When CaGa4O7 (C2/c) is measured, the volume is 13.36 Å³/atom (diffraction). With r2SCAN, we obtain for CaGa4O7 (C2/c, no. 15) a V/N of 14 A^3/atom.

Calculations on As2Sc7Te2 (Imm2, no. 44) with r²SCAN+rVV10 yield a V/N of 22 A^3/atom.

Calculations on Ni5SbTe2 (I4/mmm, no. 139) with r²SCAN+rVV10 yield a V/N of 17 A^3/atom.

In the lab, LaVO3 (Pnma) shows a volume of 12.11 Å³/atom (diffraction). Calculations on LaVO3 (Pnma) with r²SCAN+U yield a V/N of 12 A^3/atom.

With r²SCAN+rVV10, we obtain for Bi2Se4Si (R3m, no. 160) a V/N of 27 A^3/atom.

With r2SCAN, we obtain for MgN2Ti4 (Cmcm, no. 63) a V/N of 13 A^3/atom.

With r²SCAN+rVV10, we obtain for kesterite Ag2GeS4Zn (I-4, no. 82) a V/N of 21 A^3/atom.

Calculations on CdPSbSn (Cc, no. 9) with HSEsol yield a V/N of 29 A^3/atom.

Calculations on CaO3Sb (R3, no. 146) with r2SCAN yield a V/N of 14 A^3/atom.

Calculations on BiO8Sr6 (Fm-3m, no. 225) with r2SCAN yield a V/N of 18 A^3/atom.

With r²SCAN+U, we obtain for GdCu6O8I (Fm-3m) a V/N of 13 A^3/atom.

In the lab, AlBMgO4 (Pnma) shows a volume of 8.66 Å³/atom (diffraction). With r2SCAN, we obtain for AlBMgO4 (Pnma, no. 62) a V/N of 9 A^3/atom.